According to HSEsol, HfZr2Ru3 [#123] has a calculated band-gap energy of 0.00 eV.
At the HSE level, Si5C3 [I-42m] shows a calculated band-gap energy of 0.92 eV.
At the HSE03 level, PbMgSnS3 [#156] shows a calculated band-gap energy of 0.37 eV.
According to HSE, TaNb2VC4 [#156] (at the lattice parameters of TaNb2SiC4) has a calculated band-gap energy of 0.00 eV.
At the HSE level, BaSr2CaSe4 [P2/m] (on the lattice of BaSr2CaTe4) shows a calculated band-gap energy of 2.93 eV.
At the HISS level, YSc3In2N6 [P3m1] (+1.5% biaxial strain in the (10-10) plane) shows a calculated band-gap energy of 1.98 eV.
According to HISS, Heusler TiFe2Sn [Fm-3m] (+3.6% shear strain between [001] and [110]) has a calculated band-gap energy of 1.94 eV.
At the evGW0@PBEsol level, SnO2 [#70] shows a calculated band-gap energy of 3.38 eV. In experiments on SnO2 (P42/mnm), the band gap is 3.54 eV.
According to HSE, ordered ZnSe0.5Te0.5 [#156] (at 0.5 GPa) has a calculated band-gap energy of 1.48 eV. Experiment gives ZnSe0.5Te0.5 (alloy, F-43m) at ambient pressure a band gap of 2.3 eV.
According to HSE06+D3, CaClI [#12] (at 1 GPa) has a calculated band-gap energy of 5.27 eV.
According to HSE12, InAl4N3As2 [#160] has a calculated band-gap energy of 0.00 eV.
According to HSE, La4CuIn3 [#25] has a calculated band-gap energy of 0.00 eV.
According to MS2, HgV2O6 [#12] has a calculated band-gap energy of 2.64 eV.
At the r²SCAN level, SbAsO4 [#88] shows a calculated band-gap energy of 2.68 eV.
According to HSE, ordered SrS0.2Se0.8 [#139] has a calculated band-gap energy of 3.12 eV.
According to DD-RSH-CAM, ZnInF5 [C2/c] has a calculated band-gap energy of 9.95 eV.
According to mBJ, NaGaO2 [I-42d] has a calculated band-gap energy of 5.49 eV.
According to DFT-LDA, 4H-SnS2 [#186] has a calculated band-gap energy of 0.85 eV. In experiments on SnS2 (P63mc), the band gap is 2.22 eV (4-layer polytype, optical absorption).
At the rMS-RPBEl level, BaGaAlS4 [P4/nbm] shows a calculated band-gap energy of 3.09 eV.
At the PBEsol+DMFT level, NiSnO3 [#148] shows a calculated band-gap energy of 3.45 eV.
According to DD-PBE0, K2SrSnS4 [#121] has a calculated band-gap energy of 4.08 eV.
At the GGA-PBEsol level, Sr6Bi3IBr2 [#12] shows a calculated band-gap energy of 0.65 eV.
At the HSE06+D3 level, BeS [#164] shows a calculated band-gap energy of 4.64 eV. Experimentally, BeS (F-43m) has a band gap of 5.5 eV.
At the GGA-PBEsol level, LiMnSb [#129] (remark: not the ground state) shows a calculated band-gap energy of 0.00 eV.